DFT results

compound & symmetry & system & method & result & experimental value \\
\hline
monoclinic Pb$_3$SnS$_4$ & C2/c & -0.5% uniaxial strain along [001] & DFT-HSE06 & theoretical direct gap E$_g$,dir 0.483 eV; strain energy per atom 0.146 meV/atom; stress along the uniaxial loading direction (positive for tension) -0.349 GPa & - \\
Be2Si2PAs3 & C2 & - & DD-r2SCANH & theoretical direct gap E$_g$,dir 1.743 eV; optical transition energy (median) 5.401 eV & - \\
monoclinic PbSnO$_3$ & C2/m & +1.5% biaxial strain in the (001) plane & DFT-HSE06 & theoretical direct gap E$_g$,dir 3.229 eV & unstrained PbSnO3 (Fd-3m): band gap 2.8 eV (powder, UV-vis diffuse reflectance) \\
trigonal HgCd$_3$S$_3$Te & P3m1 & on the lattice of HgMg3S3Te & ωB97X & theoretical direct gap E$_g$,dir 4.456 eV & - \\
Rb2CaPbBr6 & Fm-3m & - & DFT-PBEsol & theoretical direct gap E$_g$,dir 3.605 eV & - \\
tetragonal BeLi$_2$SiTe$_4$ & I-42m & - & mBEEF & theoretical direct gap E$_g$,dir 1.385 eV & - \\
tetragonal Ba$_2$Mg$_2$AsSbF$_2$ & P4mm & - & DFT-HSE06 & theoretical direct gap E$_g$,dir 1.749 eV & - \\
monoclinic Sr$_2$SnO$_4$ & P2$_1$/c & +1.6% uniaxial strain along [010] & PBE0 & theoretical direct gap E$_g$,dir 4.775 eV & unstrained Sr2SnO4 (Cmce): optical gap 4.6 eV (roughly, at an unstated temperature, by optical absorption) \\
monoclinic Ba$_2$ZnHgO$_4$ & P2/m & - & DFT-HSE06 & theoretical direct gap E$_g$,dir 4.053 eV & - \\
zircon (ZrSiO$_4$) & - & - & B1WC & theoretical direct gap E$_g$,dir 6.577 eV & - \\
orthorhombic Li$_2$HgGeS$_2$Se$_2$ & Fmm2 & on the lattice of Li2HgSiS2Se2 & DFT-HSE06 & theoretical direct gap E$_g$,dir 2.227 eV; arithmetic mean of the Voigt and Reuss shear moduli 17.96 GPa; Hill-averaged Young's modulus 47.50 GPa; Poisson's ratio (Voigt–Reuss–Hill average) 0.322; longitudinal sound velocity v$_l$ (polycrystalline) 3.798 km/s; v$_t$ (polycrystal) 1.946 km/s & - \\
monoclinic CuNbS$_3$ & C2/m & - & DFT-HSE06 & theoretical direct gap E$_g$,dir 0.948 eV & - \\
β-Li3TaO4 & C2/c & - & DD-RSH-CAM & theoretical direct gap E$_g$,dir 7.846 eV & smallest direct gap 4.85 eV (diffuse reflectance) \\
tetragonal MgIn$_2$S$_4$ & I422 & at 4 GPa & DFT-PBEsol & theoretical direct gap E$_g$,dir 0.645 eV & - \\
CsCl-type BaS & - & at 3 GPa & DD-r2SCANH & theoretical direct gap E$_g$,dir 2.744 eV & BaS (phase not stated) at ambient pressure: smallest direct gap 3.94 eV (2 K, at X) \\
tetragonal LiNbO$_3$ & P4mm & - & MS0 & theoretical direct gap E$_g$,dir 3.092 eV & LiNbO3 (R3c): smallest direct gap 4.3 eV (single crystal, 298 K, direct transition) \\
NaAlTe2 & P-3m1 & - & mTASK & theoretical direct gap E$_g$,dir 2.591 eV & - \\
cubic CsLi$_3$Ta$_4$O$_{12}$ & Im-3 & - & DD-r2SCANH & theoretical direct gap E$_g$,dir 4.242 eV & - \\
trigonal MgCd$_5$S$_2$Te$_4$ & P3m1 & - & TASK & theoretical direct gap E$_g$,dir 1.506 eV & - \\
triclinic Cd$_2$Zn$_3$Te$_2$O$_3$ & P1 & on the lattice of Mg2Zn3Te2O3 & DD-r2SCANH & theoretical direct gap E$_g$,dir 1.218 eV & - \\
trigonal Mg$_2$SiO$_4$ & P-3m1 & -1.5% uniaxial strain along [1-100] & AM05 & theoretical direct gap E$_g$,dir 4.877 eV & unstrained Mg2SiO4 (forsterite, Pnma): optical gap 7.5 eV (single crystal, onset of absorption, possibly excitonic, band gap may be higher, optical transmission) \\
KBaP & F-43m & +2.4% biaxial strain in the (110) plane, other dimensions held & DFT-HSE06 & theoretical direct gap E$_g$,dir 2.001 eV; strain energy per atom 7.263 meV/atom; mean in-plane stress σ$_∥$ (positive = tensile) 1.308 GPa & - \\
monoclinic C$_6$Cl$_2$N$_2$S$_4$ & P2$_1$/c & at 6 GPa & DFT (LDA) & theoretical direct gap E$_g$,dir 0.571 eV & - \\
orthorhombic CsRbAg$_2$SSe & Amm2 & - & HSEsol & theoretical direct gap E$_g$,dir 2.572 eV & - \\